Simulation summary

When Pt [Fm-3m] is calculated with r²SCAN, the V/N is 15.3 Å³/atom. Measurements on it find a volume of 15.09 Å³/atom (diffraction).